Simulation summary

crystal, symmetry, case, lab value, theory, remark, result
4H-ZnS, P63mc, -, "ZnS (hexagonal, P63mc): density 4.089 g/cm³ (single crystal, 298 K); ZnS (phase not stated): cohesive energy 3.18 eV per atom (printed per chemical bond, four bonds per atom pair)", r2SCAN+rVV10, -, density 4.18 g/cm³; energy above competing phases -569 meV/atom; cohesive energy 3.35 eV/atom
Sc4In2O, I4/mmm, -, -, r2SCAN, "without scattering by electrons; metallic, and in good metals electrons carry most of the heat; the lattice part leaves out scattering by electrons, so may be too high", lattice thermal conductivity along a at 300 K by the Boltzmann equation in r2SCAN 8.43 W/(m K); lattice thermal conductivity along b at 300 K by the Boltzmann equation in r2SCAN 8.43 W/(m K); lattice thermal conductivity along c at 300 K by the Boltzmann equation in r2SCAN 1.97 W/(m K); mean lattice thermal conductivity with one isotope of each element at 300 K by the Boltzmann equation in r2SCAN 6.28 W/(m K); lattice thermal conductivity in its best direction at 300 K by the Boltzmann equation in r2SCAN 8.43 W/(m K)
BaPtBi, P-6m2, -, -, r2SCAN+rVV10, -, bulk modulus 57 GPa
MgZr8, I4/mmm, -, -, r2SCAN, -, net moment 0.0 μB per atom
spinel ZnCo2O4, -, -, "ZnCo2O4 (Fd-3m): band gap 1.3 eV (film, x-ray photoemission and absorption with optical spectroscopy)", r2SCAN+rVV10, -, theoretical band gap 1.6 eV
MnAl2Si, P4_2/mnm, "gap: own, wavelength: 365, period: 100, width: 30, height: 150", -, "r2SCAN with the gap of VASP's r2SCAN, with independent particles", -, film's refractive index n at 365 nm 3.95; film's extinction coefficient k at 365 nm 2.27
K2Cd3SnP4, Cm, (001) slab, -, r2SCAN, -, surface energy 0.4 J/m²
BaYCuTe3, Cmcm, -, -, r2SCAN+rVV10, -, shear modulus 21 GPa; Young's modulus 55 GPa
chalcopyrite LiGaTe2, I-42d, -, -, Boltzmann equation in r2SCAN, -, "share of the lattice thermal conductivity that is tunnelling between modes at 300 K by the Boltzmann equation in r2SCAN 1.30 %; ratio of the best direction's lattice thermal conductivity to the worst's at 300 K by the Boltzmann equation in r2SCAN 1.41; lattice thermal conductivity in its worst direction at 300 K by the Boltzmann equation in r2SCAN 5.75 W/(m K); mean width of the phonons, as a share of their frequency, at 300 K by the Boltzmann equation in r2SCAN 1.07 %; mean lattice thermal conductivity at 300 K by the Boltzmann equation in r2SCAN 6.54 W/(m K)"
NaCl-type HgPo, -, -, density 11.1 g/cm³ (halite type), r2SCAN, -, density 11.13 g/cm³; energy above competing phases 85 meV/atom; cohesive energy 1.30 eV/atom; states at Fermi level 0.63 per eV per atom
Bi4O7, P-1, -, -, r2SCAN, -, density 9.15 g/cm³; energy above competing phases -13 meV/atom; cohesive energy 3.83 eV/atom
NbFeSb, F-43m, -, -, r2SCAN, -, shear modulus 89 GPa; Young's modulus 229 GPa
YbMgGe, Pnma, (013) surface, -, r2SCAN, -, surface energy 1.0 J/m²
BiSn3Te4, R-3m, -, -, r2SCAN+rVV10, -, "spin polarisation of the current, negative for the minority spin 0.00 %; root-mean-square Fermi velocity 7.06 10⁵ m/s; lowest plasma frequency of any direction 3.34 eV; resistivity times mean free path 18.2 10⁻¹⁶ Ω m²; resistivity times mean free path, along the best axis 15.1 10⁻¹⁶ Ω m²; resistivity times mean free path, along the worst axis 31.2 10⁻¹⁶ Ω m²"
LiPd6Al, P4/mmm, -, -, r2SCAN, -, net moment 0.0 μB per atom
Mg4ZnSe5, R3m, -, -, "derived from AMSET without the carriers' screening of phonons (r2SCAN's bands fitted to HSE06's, with spin-orbit coupling), and from the phonons' Boltzmann equation (r2SCAN+rVV10)", -, peak figure of merit with electrons at 900 K for the lattice scaled from 300 K 0.070
Sr4Nb3O10, I4/mmm, (001) slab, -, r2SCAN, -, surface energy 0.8 J/m²
BiSc4Te3, I4/mmm, (100) slab, -, r2SCAN+rVV10, -, work function 3.3 eV
ScInO3, R-3, -, -, G0W0 from r2SCAN (with r2SCAN's spin-orbit coupling added), -, theoretical least direct gap by G0W0 with spin-orbit coupling 5.47 eV; theoretical excess of the least direct gap over the band gap by G0W0 with spin-orbit coupling 0.20 eV
Rb2HfSi3O9, P6_3/m, -, -, HSE06, -, theoretical band gap 6.6 eV
Sr3GeBr2, C2/m, -, -, HSE06, -, volume 35 Å³ per atom
SrCaYRuO6, Pc, (010) slab, -, r2SCAN, -, surface energy 1.3 J/m²
inverse spinel MgIn2O4, Imma, -, -, "strained cells' levels (r2SCAN, without spin-orbit coupling)", -, electrons' deformation potential 4.0 eV
YbMg2Bi2, P-3m1, -, "thermal conductivity 2.8 W/(m K) (polycrystal, 95% dense, 295 K, less the electrons' part, laser flash), thermal conductivity 2.6 W/(m K) (polycrystal, 299 K, less the electrons' part)", r2SCAN+rVV10, without scattering by electrons, lattice thermal conductivity along a at 300 K by the Boltzmann equation in r2SCAN 3.86 W/(m K); lattice thermal conductivity along b at 300 K by the Boltzmann equation in r2SCAN 3.86 W/(m K); lattice thermal conductivity along c at 300 K by the Boltzmann equation in r2SCAN 5.22 W/(m K); mean lattice thermal conductivity with one isotope of each element at 300 K by the Boltzmann equation in r2SCAN 4.36 W/(m K); lattice thermal conductivity in its best direction at 300 K by the Boltzmann equation in r2SCAN 5.22 W/(m K)